Calculated properties

## potassium sodium titanium oxide KNaTiO3 (C2/c, monoclinic), +3% uniaxial deformation along [010], cell otherwise fixed
GGA-PBEsol results
remark: doubtful
electron effective mass: 3.25 m_e

## LaPd2Ge2 (I4/mmm), at 8 GPa
revTPSS results
calculated band gap: 0.00 eV
lab value: LaPd2Ge2 (I4/mmm) at ambient pressure: band gap = 0 eV (a metal, no gap)

## sodium yttrium bromide Na3YBr6 (Fm-3m, cubic), under 6 GPa
PBE0@PBE results
calculated smallest direct gap: 4.942 eV

## BaO2SeSn (P4/mmm, tetragonal)
MACE-MPA-0 (machine-learned potential) results
bulk modulus: 75 GPa

## ScCu2 (I4/mmm), at 15 GPa
GGA-PBEsol results
remark: without LO-TO splitting
highest zone-center phonon: 312 cm-1

## O6Si2Zr (C2, monoclinic)
HSE06@PBE results
calculated smallest direct gap: 7.218 eV

## InAl2Bi3 intermetallic (I-4m2, tetragonal)
GGA-PBEsol results
remark: without LO-TO splitting
highest zone-center phonon: 292 cm-1

## bismuth niobium oxide BiNbO4 (I-4m2, tetragonal), under 5 GPa
SevenNet-l3i5 (machine-learned potential) results
volume: 15.8 Å³/atom
lab value: BiNbO4 (P-1) at ambient pressure: volume = 13.55 Å³/atom (diffraction)

## Ge3SiO8 (Cmmm), +3% biaxial strain in the (001) plane
HSE06@PBE results
calculated band gap: 3.85 eV

## Sc2InAl2N5 (C2/m)
GGA-PBEsol results
shortest distance from Sc to its first shell of neighbours: 2.122 Å
longest distance from Sc to its first shell of neighbours: 2.353 Å

## TaNbO5 (P2/m), +1.5% shear strain between [001] and [010]
r²SCAN results
hole mass (harmonic mean over directions): 1.727 m_e
energy relative to the unstrained cell: 0.198 meV/atom
shear stress: 0.645 GPa

## SnSi9 (Imm2)
PET-OMAD-S (machine-learned potential) results
formation energy: 0.05 eV/atom

## B1 CTa, -1.5% axial strain in the [001] direction
GGA-PBE results
lowest optical phonon at the zone centre (negative if imaginary): 542.1 cm⁻¹

## reidite (O4SiZr)
GGA-PBEsol results
remark: doubtful
electron effective mass: 3.42 m_e

## zirconium tin sulfide ZrSn3S8 (R-3m, rhombohedral), +1.6% axial strain in the [0001] direction
GGA-PBE results
mean transverse strain: -0.279 %

## strontium tin oxide SrSnO3 (Cmcm, orthorhombic)
MACE-MPA-0 (machine-learned potential) results
energy relative to the Pm-3m structure: 20.35 meV/atom

## TiPtCuAl3 intermetallic (Amm2, orthorhombic)
r²SCAN results
volume: 14.5 Å³/atom

## cuprite (Cu2O), +2.4% biaxial (001) strain at constant perpendicular cell length
GGA-PBEsol results
mean distance to the nearest neighbour: 1.859 Å
shortest distance from Cu to its first shell of neighbours: 1.859 Å
longest distance from Cu to its first shell of neighbours: 1.859 Å

## MoSeTe, 2D slab
GGA-PBEsol results
mean in-plane Young's modulus of the sheet: 111.7 N/m

## In3AlN4 (Cm), -1.5% biaxial strain in the (001) plane
GFN1-xTB (tight binding) results
energy relative to the unstrained cell: 2.690 meV/atom
mean in-plane stress, positive in tension: -1.829 GPa

## PbSn4 (I-4m2)
r²SCAN results
calculated band gap: 0.00 eV

## scandium aluminum nitride ScAlN2 (Cm, monoclinic)
RPBE results
formation energy: -1.49 eV/atom

## titanium tantalum carbide TiTaC2 (Pmmn, orthorhombic)
rev-vdW-DF2 results
volume: 10.6 Å³/atom

## ScPO4 (I-4), +1.6% biaxial strain in the (001) plane
GGA-PBE results
volume: 22.2 Å³/atom
lab value: unstrained ScPO4 (I41/amd): volume = 10.43 Å³/atom (diffraction)

## Cd3STe5Zn3 (Cm, monoclinic)
GGA-PBEsol results
hole mass (harmonic mean over directions): 0.184 m_e

## Ge7SeTe6 (R3)
PET-MAD-S 1.6 (machine-learned potential) results
shear modulus (Hill average): 23.19 GPa
Young's modulus (Hill average): 55.37 GPa
elastic constant C11: 81.94 GPa
elastic constant C12: 15.71 GPa
elastic constant C13: 20.66 GPa
elastic constant C33: 27.80 GPa

## scandium copper aluminum oxide ScCu3Al2O6 (C2/m, monoclinic)
GGA-PBE results
electron effective mass: 0.68 m_e

## vanadium molybdenum chloride VMoCl6 (P-31m, trigonal)
rVV10 results
density of states within about 0.2 eV of the Fermi level: 0.585 states/eV per atom
spin polarisation near the Fermi level: 78.67 %
largest spin moment on one atom: 1.437 μB

## indium gold oxide InAuO (Cmme, orthorhombic)
WC results
density of states within about 0.2 eV of the Fermi level: 0.072 states/eV per atom

## Ag2TaNbO6 (R3)
PBE0 results
calculated band gap: 4.12 eV

## iron aluminum gallium oxide Fe4AlGaO8 (F-43m, cubic)
GGA-PBEsol results
formation energy: -1.63 eV/atom

## BrCl5Na6 (Cmmm, orthorhombic), -0.5% (010) biaxial strain
GGA-PBE results
volume: 23.5 Å³/atom